Calculated properties

formula	space group	system	functional	remark	result	measured
TaAl$_2$LiO$_6$	R$\bar{3}$	-	DFT-PBEsol	-	mean electron mass 1.50 electron masses	-
InY$_3$N$_2$	P6$_3$/mmc	pressurized to 8 GPa	DFT (r2SCAN)	-	volume 17.8 Å³ per atom	-
Cu$_5$CrP	P4/mmm	-	OFR2	not the ground state	net moment 0.60 μB per atom	-
AuRuBa$_4$	C2/m	-	DFT (r2SCAN)	-	mean distance from the Ru site to its 6 nearest neighbours 3.038 Å	-
ZnPbTe$_2$	R$\bar{3}$m	pressurized to 1.5 GPa	SCAN	-	density of states within about 0.2 eV of the Fermi level 0.172 states/eV per atom; mean Fermi velocity 5.959 10⁵ m/s	-
HfZrCu2Ga2	P-6m2	+1% uniaxial strain along [0001]	DFT (r2SCAN)	-	lattice constant a 4.178 Å; lattice constant c 12.93 Å; density 9.108 g/cm³; mean distance to the nearest neighbour 2.565 Å; shortest distance from Cu to its first shell of neighbours 2.412 Å; longest distance from Cu to its first shell of neighbours 2.417 Å	-
GaAl$_6$P$_4$As$_3$	R3m	+1.6% equibiaxial strain in (0001)	GFN1-xTB (tight binding)	-	volume 22.2 Å³ per atom	-
Sn$_2$CuNi$_8$Ag	P3m1	-	DFT (LDA)	-	calculated band gap 0.00 eV	-
Cr3Cu	Cmmm	-	r2SCAN+rVV10	-	volume 11.3 Å³ per atom	-
CO2-III	Cmce	at 2 GPa	EV93	-	hole mass (harmonic mean over directions) 2.743 m_e	-
alpha-Ti	P63/mmc	-	mBEEF	-	volume 17.1 Å³ per atom	volume = 17.66 Å³/atom (diffraction)
tetragonal TiSrO$_3$	-	+1.5% equibiaxial strain in (110)	SevenNet-l3i5+D3(BJ) (machine-learned potential)	-	volume 12.2 Å³ per atom	unstrained TiSrO3 (I4/mcm): volume = 11.84 Å³/atom (diffraction)
CaCu$_2$GeTe$_4$	I$\bar{4}$2m	-	DFT-PBEsol	doubtful	hole mass (harmonic mean over directions) 0.469 m_e	-
Pt$_4$Co$_3$Mo	I4/mmm	-	LAK	-	net moment 0.95 μB per atom	-
Co$_3$Ti$_2$Y	P4/mmm	-	PBEsol+DMFT	-	largest lasting moment of a d shell in the paramagnet 0.239 μB; largest instantaneous moment of a d shell 1.613 μB; mass enhancement of the quasiparticles 1.330	-
Sn$_2$TiSe$_6$	-	sheet, +1% equibiaxial in-plane strain	PET-OMat-S (machine-learned potential)	-	energy relative to the unstrained cell 1.736 meV/atom; mean in-plane stress, positive in tension 0.652 N/m	-
Re$_7$V$_2$	P$\bar{3}$m1	-	BLYP	-	volume 15.3 Å³ per atom	-
BeO	P4$_2$/mnm	-1% axial strain in the [100] direction	Tersoff (force field)	-	energy relative to the unstrained cell 0.924 meV/atom; uniaxial stress, positive in tension -3.776 GPa	-
MnGeO$_2$	Cmc2$_1$	-1% equibiaxial strain in (010)	rev-vdW-DF2	-	net moment 0.00 μB per atom	-
Ga$_6$InAs$_7$	R3m	at the lattice parameters of InGa$_6$P$_7$	DFT (r2SCAN)	-	hole mass (harmonic mean over directions) 0.247 m_e	-
V$_2$SSe$_3$	Pmn2$_1$	-1.5% equibiaxial strain in (001)	hybrid DFT (HSE06)	-	calculated band gap 0.00 eV	-
AlSc$_2$CuO$_5$	P3m1	-	hybrid DFT (HSE06)	-	onset of strong absorption (10 per μm) 4.629 eV; reflectance at 589 nm 12.55 %; refractive index at 589 nm 2.090; extinction coefficient at 589 nm 0.105; refractive index at 193 nm 2.125; extinction coefficient at 193 nm 0.412	-
ZnTiLa$_2$As$_2$O$_2$	P$\bar{4}$m2	+1.5% axial strain in the [100] direction	DFT-PBEsol	-	volume 18.7 Å³ per atom	-
C$_{14}$H$_{10}$	P2$_1$	pressurized to 2 GPa	r2SCAN+D4	-	calculated band gap 2.78 eV	-